First-principles data

compound  symmetry  case  observed  theory  remark  result
In₂Ga₃AlP₆  P3m1, No. 156  keeping the In₂Ga₃AlAs₆ lattice  -  GGA-PBEsol  -  mean nearest-neighbour distance 2.472 angstrom; mean P-site bond distance (CN = 4) 2.517 angstrom
MgPbF6  P4/mmm  -  MgPbF6 (R-3): volume = 13.88 Å³/atom (diffraction)  PBE+D3(BJ)  -  volume 18.3 Å^3/atom
bcc Fe  Im-3m  -  a = 2.87 Å (approximate)  GGA-PBEsol  -  mean nearest-neighbour distance 2.412 angstrom; unit-cell parameter a 2.785 angstrom; mean Fe-site bond distance (CN = 8) 2.412 angstrom
SnZr₅N₈  F4̄3m, No. 216  -  -  vdW-DF-cx  doubtful: it includes the strain energy of another functional's geometry  E_f -1.64 eV/atom